Calculated properties

Within PET-OMat-S (machine-learned potential), TiCoMoAl (F-43m) (remark: without LO-TO splitting) is found to have a highest optical phonon frequency at Γ of 327 cm^-1.
Within DFT-r2SCAN, BaCd2Sb2 (P-3m1) (remark: without LO-TO splitting) is found to have a highest optical phonon frequency at Γ of 134 cm^-1.
wurtzite zinc oxide (uniaxially strained by +1.6% along [11̄00]) was studied in r2SCAN+D3(BJ)-ATM (remark: without LO-TO splitting), where its highest optical phonon frequency at Γ equals 546 cm^-1. Experimentally, unstrained ZnO (P63mc) has a highest zone-centre phonon of 551.7 cm⁻¹ (single crystal, 10 K, inelastic neutron scattering).
B2 RhY (Pm3̄m) (at 4 GPa) was studied in DFT (LDA) (remark: without LO-TO splitting), where its highest optical phonon frequency at Γ equals 157 cm^-1.